Simulation summary

- Lu2VPO8 (space group I-4m2): PET-OMAD-S (machine-learned potential) volume 12.2 Å³/atom
- TaMoN (space group R3m): LDA volume 12.3 Å³/atom [measured: TaMoN (P4/nmm): volume = 12.34 Å³/atom (diffraction)]
- Sr4SeO3 (space group Pm-3m): PBEsol electron effective mass 0.45 m_e
- ordered Ga0.25Al0.75As (space group P3m1): PBEsol (remark: without LO-TO splitting) highest zone-center phonon 373 cm-1